First-principles data

crystal & symmetry & system & functional & remark & V/N [Å³/atom] & experimental value \\
\hline
orthorhombic GaSCl & Amm2 & biaxial ε∥ = +1.5%, (001) plane & rev-vdW-DF2 & - & 27 & - \\
orthorhombic Sr2Mn4Si3Ge & Amm2 & pressurized to 2 GPa & r2SCAN meta-GGA & doubtful: the run may have ended in a false, metastable or unconverged electronic or spin state & 18 & - \\
rhombohedral Nb6V7 & R-3m & - & r2SCAN+rVV10 & - & 16 & - \\
KAg3HfTe4 & P-43m & - & HSE06 hybrid DFT & - & 36 & - \\
C10H10AuN2Se8 & P-1 & - & PET-OMAD-S+D3(BJ) (machine-learned potential) & - & 13 & - \\
cubic BaPdSi & P2_13 & - & r2SCAN meta-GGA & - & 25 & - \\
tetragonal Hf3Ga2 & P4/mbm & biaxial ε∥ = +3%, (001) plane & PET-OMAD-S (machine-learned potential) & - & 19 & - \\
tetragonal RbMg4Bi3 & P4/mmm & - & SevenNet-l3i5 (machine-learned potential) & - & 34 & - \\
monoclinic SnV2S6 & C2/m & FM state & r2SCAN+D3(BJ) & - & 20 & - \\
trigonal NaAlS2 & P-3m1 & - & r2SCAN meta-GGA & - & 18 & - \\
full-Heusler TiFe2Ge & - & - & SG4 & - & 12 & - \\
orthorhombic CsYHgSe3 & Cmcm & [010] axis strained uniaxially by +1.5% & PET-OMAD-S+D3(BJ) (machine-learned potential) & - & 29 & unstrained CsYHgSe3 (Cmcm): volume = 30.65 Å³/atom (153 K, diffraction) \\
tetragonal Pt5Au & P4/mmm & - & PET-OMat-S (machine-learned potential) & - & 16 & - \\
tetragonal HoCoC & P4_2/mmc & pressurized to 5 GPa & r2SCAN meta-GGA & - & 14 & - \\
triclinic C3H5N9 & P-1 & pressurized to 3 GPa & HSE06+D3 & - & 9 & C3H5N9 (P-1) at ambient pressure: volume = 9.92 Å³/atom (150 K, diffraction) \\
tetragonal MnNi2Pd2Cu3 & P4mm & - & PET-OMat-S (machine-learned potential) & - & 13 & - \\